Simulation summary

[r2SCAN+D3(BJ)] C7H6ClN3O4S2 (space group P1), +0.5% biaxial strain in the (001) plane (remark: doubtful: the k-points may have missed a band edge, or a crossing of bands): effective mass of electrons = 4.44 mₑ
[HSE] Ca3Ga3Si2TaO14 (space group P321): effective mass of electrons = 0.66 mₑ
[DFT-LDA] N (space group No. 71), at 3 GPa: effective mass of electrons = 1.58 mₑ
[HSE] Bi2O2Se (space group No. 139), +2.25% shear strain between [001] and [100]: effective mass of electrons = 0.19 mₑ; vs expt.: unstrained Bi2O2Se (tetragonal anti-ThCr2Si2 type, I4/mmm): electron mass = 0.17 m_e (single crystal, in the basal plane, Shubnikov-de Haas)
[GGA-PBEsol] B6As5Sb (space group No. 8), -1% biaxial strain in the (001) plane: effective mass of electrons = 0.29 mₑ
[GGA-PBEsol] Ta2SnO6 (space group No. 12), -0.8% biaxial strain in the (001) plane: effective mass of electrons = 0.90 mₑ
[TASK] Se2S (space group P1): effective mass of electrons = 0.59 mₑ
[N12] ScAl4N5 (space group No. 44): effective mass of electrons = 0.53 mₑ